First-principles data

- ordered Si0.375Ge0.625 (space group Pmm2): r2SCAN calculated direct gap Eg,dir 0.856 eV
- 8H-zinc sulfide, +4.5% uniaxial strain along [0001]: r2SCAN calculated direct gap Eg,dir 2.426 eV; vs experiment: unstrained ZnS (8H, P63mc): band gap = 3.83 eV
- berndtite (tin disulfide) (space group P-3m1), -2% uniaxial strain along [11-20]: HSE06@PBE calculated direct gap Eg,dir 2.683 eV; vs experiment: unstrained SnS2 (CdI2 type (C6), P-3m1): smallest direct gap = 2.88 eV (direct transition, optical absorption)
- Ca2ScTaO6 (space group P4/mmm): PBE calculated direct gap Eg,dir 2.105 eV
- AlB5As6 (space group P-6m2): PBE+D3(BJ) calculated direct gap Eg,dir 0.521 eV
- ordered AlP0.5As0.5 (space group P3m1): HSE06 calculated direct gap Eg,dir 2.630 eV
- Ba2LaNbO6 (space group C2/m), +1.5% biaxial strain in the (010) plane: r2SCAN calculated direct gap Eg,dir 3.641 eV
- lead zirconate (space group Amm2), +2.4% biaxial strain in the (001) plane: HSEsol calculated direct gap Eg,dir 3.824 eV
- HfSnO4 (space group P-4m2): GW (G₀W₀@PBE) calculated direct gap Eg,dir 3.042 eV
- marcasite-type FeSe2 (space group Pnnm), -1.5% uniaxial strain along [001]: LDA (remark: doubtful) calculated direct gap Eg,dir 0.836 eV
- zinc-blende ScN (space group F-43m): PBEsol calculated direct gap Eg,dir 2.367 eV; vs experiment: ScN (rock-salt, Fm-3m): smallest direct gap = 2.1 eV
- AgInW2O8 (space group P2/c), -0.8% biaxial strain in the (001) plane: r2SCAN calculated direct gap Eg,dir 2.263 eV; vs experiment: AgInW2O8 (P2/c): band gap = 3.12 eV (nanostructure, UV-vis diffuse reflectance)
- BiSb3S3Te3, 2D sheet, +1.5% biaxial strain in its plane: PBE calculated direct gap Eg,dir 1.036 eV
- SnSSe, 2D sheet, -1.5% uniaxial strain in its plane, at right angles to a shortest lattice vector: PBEsol+D3(BJ) calculated direct gap Eg,dir 1.304 eV
- AlInPAs (space group R3m): HSEsol calculated direct gap Eg,dir 1.742 eV
- anatase TiO2 (space group I41/amd), +4.5% shear strain between [100] and [001]: GFN1-xTB (tight binding) calculated direct gap Eg,dir 1.801 eV; vs experiment: unstrained TiO2 (anatase, I41/amd): smallest direct gap = 3.5 eV
- ordered Hf0.25Zr0.5Ti0.25O2 (space group C2/m): r²SCAN0 calculated direct gap Eg,dir 5.214 eV
- ordered In0.6Al0.4Sb (space group C2): HSE06@PBE calculated direct gap Eg,dir 0.907 eV
- ordered Ge2.5Si0.5N4 (space group R-3m): mBJ calculated direct gap Eg,dir 3.537 eV
- ordered Ge0.5Si2.5N4 (space group I-4), -3% uniaxial strain along [110], other dimensions held: revPBE calculated direct gap Eg,dir 3.917 eV
- titanium orthosilicate (space group Cmmm): GW (G₀W₀@PBE) calculated direct gap Eg,dir 2.785 eV
- BiAsSe2Te, 2D sheet: HSE06@PBE calculated direct gap Eg,dir 1.634 eV
- ScCuS2 (space group P3m1): HSEsol calculated direct gap Eg,dir 2.634 eV; vs experiment: smallest direct gap = 2.3 eV (optical absorption)
- ordered Si0.5Ge0.5 (space group P3m1), +1% uniaxial strain along [1-100], other dimensions held: HSE06@PBE calculated direct gap Eg,dir 1.037 eV
- ordered ZnS0.5Se0.5 (space group P3m1), -0.5% biaxial strain in the (0001) plane: HSE06@PBE calculated direct gap Eg,dir 2.408 eV
- InAlN2 (space group P3m1), +3% uniaxial strain along [0001]: PBE0@PBE calculated direct gap Eg,dir 2.121 eV; vs experiment: Al0.5In0.5N (alloy, wurtzite, P63mc): optical gap = 2.56 eV (film, sputtered on sapphire, degenerate n-type 10^20-10^21 cm-3, Burstein-Moss shifted)
- LiCaP (space group P-62m): HSE06@PBE calculated direct gap Eg,dir 2.351 eV
- ordered Ba0.5Sr0.5ZrO3 (space group Amm2), +3% biaxial strain in the (010) plane: HSE06@PBE calculated direct gap Eg,dir 5.162 eV
- AlGa2Sb3 (space group I-4m2): GW (G₀W₀@PBE) calculated direct gap Eg,dir 1.066 eV
- ordered Cd0.5Zn0.5S (space group P6_3mc), -1% biaxial strain in the (10-10) plane: PBE0@PBE calculated direct gap Eg,dir 3.180 eV
- cubic BaTiO3 (space group Pm-3m), -3% biaxial strain in the (111) plane, other dimensions held: GW (G₀W₀@PBE) calculated direct gap Eg,dir 3.120 eV; vs experiment: unstrained BaTiO3 (Pm-3m): band gap = 3.41 eV (thermal gap from high-temperature equilibrium conductivity (above 600 C), conductivity minimum vs PO2)
- ordered In0.25Ga0.25Al0.5N (space group Cm): HSE06@PBE calculated direct gap Eg,dir 2.928 eV